Calculated properties

RPBE run on PbSiGe10 (space group P1, No. 1) finished: volume = 23.1 Å³ per atom
optB88-vdW run on CdPbSeTe (space group P3m1), (11-20) surface, 9.2 Å film finished: calculated band gap = 1.33 eV
LDA run on (001)-oriented nickel antimony sulfide surface (space group P2_13, No. 198), film thickness 8.8 Å finished: density of states within about 0.2 eV of the Fermi level = 0.474 states/eV per atom
r²SCAN run on rocksalt hafnium mononitride, neutral B_i center, supercell size: 54 atoms finished: density of states within about 0.4 eV of the Fermi level = 0.250 states/eV per atom
GGA-PBE run on MoVS4 (space group P-6m2) finished: density of states within about 0.4 eV of the Fermi level = 0.298 states/eV per atom, spin polarisation near the Fermi level = -18.59 %, largest spin moment on one atom = 0.640 μB
SevenNet-l3i5 (machine-learned potential) run on (001)-oriented germanium oxide surface (space group P4_32_12, No. 96), film thickness 7.3 Å finished: surface energy = 1.36 J/m²
LDA run on Al2Ti5C3 (space group R-3m, No. 166) finished: lattice constant a = 3.023 Å, lattice constant c = 47.73 Å [measured: a = 3.064, c = 48.23 Å (powder, X-ray diffraction)]
WC run on wurtzite cadmium(II) sulfide (space group P6_3mc, No. 186), Sb_S center, 1 in every 18 substituted finished: calculated widest gap near the Fermi level = 0.633 eV, calculated gap between filled and empty levels = 0.000 eV [measured: undoped CdS (P63mc): band gap = 2.5 eV]
PBEsol+D3 run on Hg2SSe (space group P3m1), (11-20) surface, 6.5 Å film finished: surface energy = 0.41 J/m²
rev-vdW-DF2 run on lead(II) selenide (space group Cmcm, No. 63), 2D sheet, 3-layer finished: mean distance to the nearest neighbour = 2.832 Å, height between the outermost atoms = 14.88 Å, mean spacing of the layers = 6.016 Å
HSE06+D3(BJ) run on Mg2CdZnTe4 (space group P3m1), Sb substituting for Cd, 1 in 4 finished: net spin moment of the cell = 0.999 μB, largest spin moment on one atom = 0.295 μB
GGA-PBE run on Ge3SSeTe (space group Cm) finished: lattice constant a = 7.409 Å, lattice constant b = 4.015 Å, lattice constant c = 9.789 Å